First-principles data

| Crystal | Symmetry | Case | measured | Method | Remark | Result |
|---|---|---|---|---|---|---|
| cubic SrB$_6$ (strontium hexaboride) | Pm$\bar{3}$m | - | a = 4.2 Å (CaB6 type (D21)) | r²SCAN+D3 | - | lattice parameter a 4.174 Å |
| zinc blende aluminum phosphide | F$\bar{4}$3m | - | bulk modulus 95 GPa | MS2 | - | B$_0$ 92 GPa |
| orthorhombic CePt | Cmcm | - | - | BEEF-vdW | - | net magnetic moment μ 0.0 μB/atom |
| tetragonal red lead | - | - | formation enthalpy -171.7 kcal/mol (red lead, 298 K) | BLYP | - | ΔH$_f$ -1.1 eV/atom |
| hcp thallium | - | - | volume 28.57 Å³/atom (297 K, diffraction) | LDA | - | volume per atom 27 Å3/atom |
| monoclinic ZrS$_3$ (zirconium trisulfide) | P2$_1$/m | - | formation enthalpy -619.8 kJ/mol (powder, assessed value from Chemical Thermodynamics of Zirconium) | r²SCAN-L | - | ΔH$_f$ -1.4 eV/atom |
| seligmannite (PbCuAsS$_3$) | - | - | band gap 1.33 eV (295 K) | HSE06+D3 | - | computed minimum vertical gap between the valence and conduction bands 1.72 eV |
| brucite magnesium hydroxide | - | - | - | r²SCAN+D3 | the highest polar mode's | zone-center TO phonon frequency 3839 1/cm |
| hexagonal BaFe$_{12}$O$_{19}$ (barium hexaferrite) | P6$_3$/mmc | - | a = 5.88, c = 23.2 Å (magnetoplumbite, M-type) | revPBE+D3 | D3 may have made this false | lattice parameter a 5.862 Å; c 23.149 Å |
| cubic Laves phase PrPt$_2$ | - | - | - | B3LYP | - | ΔH$_f$ -1.2 eV/atom |
| hexagonal palladium silicide | - | - | a = 6.48, c = 3.42 Å (C22) | vdW-DF2 | - | lattice parameter a 6.671 Å; c 3.701 Å |
| tetragonal TlInSe2 | I4/mcm | - | a = 8.075 Å | SCAN | - | lattice parameter a 8.144 Å; c 6.882 Å |
| sylvanite AgAuTe$_4$ | - | - | - | vdW-DF-cx | - | effective isotropic shear modulus μ 23.6 GPa; isotropic Young's modulus 59.3 GPa; polycrystalline Poisson's ratio ν 0.257; elastic stiffness c11 67.3 GPa; elastic stiffness c12 33.6 GPa; elastic stiffness c13 23.9 GPa |
| Be4Si2O7(OH)2 | Cmc21 | - | volume 8.94 Å³/atom (diffraction) | optB88-vdW | - | volume per atom 9 Å3/atom |
| hexagonal close-packed lutetium | - | - | volume 29.69 Å³/atom (diffraction) | RPBE | - | volume per atom 30 Å3/atom |
| spinel zinc chromite | - | geometry: r2SCAN+U | - | G0W0@r²SCAN | - | computed minimum vertical gap between the valence and conduction bands 3.94 eV |
| chalcopyrite copper aluminum diselenide | - | - | a = 5.602, c = 10.944 Å | PBE | - | lattice parameter a 5.646 Å; c 11.156 Å |
| orthorhombic ScSI | Pmmn | geometry: r2SCAN-rVV10 | - | HISS | - | computed band-gap energy 3.1 eV |
| Mo | Im-3m | - | bulk modulus 273 GPa (bcc) | r²SCAN, Reuss's bound at 300 K | - | B$_0$ 267 GPa |
| ZrSnS3 | Pnma | - | highest zone-centre phonon 331.5 cm⁻¹ (single crystal, 5 K, Raman) | r²SCAN+D4 | without LO-TO splitting | maximum zone-center phonon frequency (no LO-TO splitting) 336 1/cm |
| orthorhombic RbY(TeO$_3$)$_2$ | Pnma | - | - | revPBE+D3 | - | ΔH$_f$ -1.9 eV/atom |
| CeS | Fm-3m | - | formation enthalpy -456.5 kJ/mol (cubic, 298 K) | r2SCAN | - | ΔH$_f$ -2.4 eV/atom |
| CsCl-type ruthenium aluminide | - | - | shear modulus 106 GPa (polycrystal, experimental column of Table 8), Young's modulus 267 GPa, Poisson's ratio 0.28 (polycrystal, experimental column of Table 8) | OFR2 | - | effective isotropic shear modulus μ 113 GPa; isotropic Young's modulus 289 GPa; polycrystalline Poisson's ratio ν 0.283; elastic stiffness c11 339 GPa; elastic stiffness c12 163 GPa; elastic stiffness c13 163 GPa |
| xenotime yttrium phosphate | I4$_1$/amd | - | - | r²SCAN+D4 | - | ΔH$_f$ -3.3 eV/atom |
| cubic NaBrO3 | P213 | - | shear modulus 16.69 GPa (cubic, single crystal, 300 K, Hill average of single-crystal constants, adiabatic, ultrasonic pulse), Poisson's ratio 0.263 (cubic, single crystal, 300 K, Hill average of single-crystal constants, adiabatic, ultrasonic pulse), C11 55.7 GPa (single crystal, 298 K, ultrasonic), C12 17.6 GPa (single crystal) | PBE+D3 | - | effective isotropic shear modulus μ 18.0 GPa; isotropic Young's modulus 45.2 GPa; polycrystalline Poisson's ratio ν 0.253; elastic stiffness c11 58.7 GPa; elastic stiffness c12 16.4 GPa; elastic stiffness c13 16.4 GPa |
| monoclinic Ag$_7$PbP$_3$S$_{12}$ | P2$_1$/c | - | - | LAK | it relaxed far from the starting structure | lattice parameter a 11.141 Å; b-axis lattice constant 10.249 Å; c 21.851 Å; lattice angle β 119.20 degrees |
| mullite-type Bi$_2$Ga$_4$O$_9$ | - | - | a = 7.93, b = 8.305, c = 5.898 Å (300 K, diffraction, on the paper's own axes) | RPBE | - | lattice parameter a 8.181 Å; b-axis lattice constant 8.568 Å; c 6.059 Å |
| monoclinic NaCeP$_2$Se$_6$ | P2$_1$/c | - | volume 25.52 Å³/atom (293 K, diffraction) | r²SCAN+rVV10 | - | volume per atom 25 Å3/atom |
| NaVSi2O6 | C2/c | - | - | revPBE | in its own antiferromagnetic order | net magnetic moment μ 0.0 μB/atom |
| orthorhombic MgIn$_2$S$_4$ (magnesium indium sulfide) | Imma | - | - | r²SCAN+D3 | - | effective isotropic shear modulus μ 29.2 GPa; isotropic Young's modulus 77.7 GPa; polycrystalline Poisson's ratio ν 0.332 |
| monoclinic KCu$_4$AsS$_4$ | P2$_1$ | - | - | PBEsol | - | lattice parameter a 6.420 Å; b-axis lattice constant 6.310 Å; c 9.430 Å; lattice angle β 102.21 degrees |
| monoclinic MnPS$_3$ (manganese phosphorus trisulfide) | C2/m | - | ordered moment 4.43 μB (monoclinic layered, antiferromagnetic, for Mn, neutron powder diffraction) | r²SCAN+rVV10 | - | spin magnetic moment μ$_S$ on the manganese atom 4.33 μB |